DFT results

* ScInGa2O6 (space group No. 8), +2% biaxial strain in the (001) plane: MACE-MPA-0 (machine-learned potential) E_strained − E_unstrained 6.624 meV atom⁻¹, average in-plane stress (tensile positive) 4.275 GPa
* Ta5NbN3 (space group No. 8): MACE-MPA-0 (machine-learned potential) B_0 298 GPa
* NiZnSn2 (space group No. 164), -2% biaxial strain in the (0001) plane: PBE lowest zone-center optical phonon frequency (negative if imaginary) 120.5 1/cm
* ferruccite (sodium tetrafluoroborate), +1% biaxial strain in the (100) plane, other dimensions held: HSE06@PBE theoretical minimum direct energy gap 10.45 eV
* ordered W0.375Mo0.625N (space group No. 8), +2% biaxial strain in the (001) plane: r2SCAN atomic volume 10 Å^3/atom
* Ga2AlN3 (space group No. 156), +0.8% biaxial strain in the (10-10) plane: PBEsol E_strained − E_unstrained 1.643 meV atom⁻¹, average in-plane stress (tensile positive) 3.082 GPa
* PtCoSi2 (space group P4/mmm): LDA (VWN) DOS within ~0.2 eV of E_F 0.607 states/eV per atom, ⟨v_F⟩ 5.149 10⁵ m/s
* ordered Ba0.5Sr0.5HfO3 (space group No. 123): PET-OMat-S+D3(BJ) (machine-learned potential) atomic volume 14 Å^3/atom
* α-Si3N4 (space group P31c), +1% uniaxial strain along [1-100]: PBEsol atomic volume 11 Å^3/atom; vs experiment: unstrained Si3N4 (P31c): volume = 10.49 Å³/atom (diffraction)
* CuSnO3 (copper stannate) (space group No. 148): LDA DOS within ~0.2 eV of E_F 0.535 states/eV per atom, spin polarization around the Fermi energy -95.46 %, maximum spin magnetic moment on a single atom 0.605 μ_B
* ordered Ge1.5Si1.5N4 (space group No. 146), +4.5% shear strain between [0001] and [11-20]: GLLB-SC (remark: doubtful) hole effective mass (harmonic mean over directions) 1.393 m0
* ordered Zr0.5Ti0.5As (space group No. 156), P3m1 order with 32% unlike pairs: BLYP formation energy from the elements -1.0 eV per atom
* CaMg2Bi2 (space group No. 164), +0.5% biaxial strain in the (0001) plane: PBE+D3(BJ) (remark: without LO-TO splitting) top zone-centre optical mode 240 1/cm
* CdSnO3 (cadmium metastannate) (space group No. 155): r2SCAN G_Hill 53.73 GPa, VRH-averaged elastic modulus E 145.1 GPa, stiffness matrix element C11 256.2 GPa, stiffness matrix element C12 155.6 GPa, stiffness matrix element C13 106.0 GPa
* Te6O11Br2 (space group No. 63): r2SCAN atomic volume 17 Å^3/atom; vs experiment: volume = 16.93 Å³/atom (diffraction)
* Be2NiAgAl2 (space group No. 6), at 12 GPa: PBE unit-cell edge length a 4.855 Å, cell length b 5.116 Å, length of lattice vector c 6.247 Å, density 5.441 g/cc, average nearest-neighbour interatomic distance 2.222 Å